DFT results

When NiAl (nickel monoaluminide) (R-3m) (+3% biaxial strain in the (0001) plane) is calculated with MEAM (force field), the volume is 13.2 Å³/atom. In the lab, unstrained NiAl (Pm-3m) shows a volume of 11.96 Å³/atom (diffraction). We ran PET-OMat-S (machine-learned potential) on ZrGeO4 (Cmmm) (at 4.5 GPa) and found that its volume is 11.2 Å³/atom. Measurements on ZrGeO4 (I41/a) at ambient pressure find a volume of 10.41 Å³/atom (diffraction).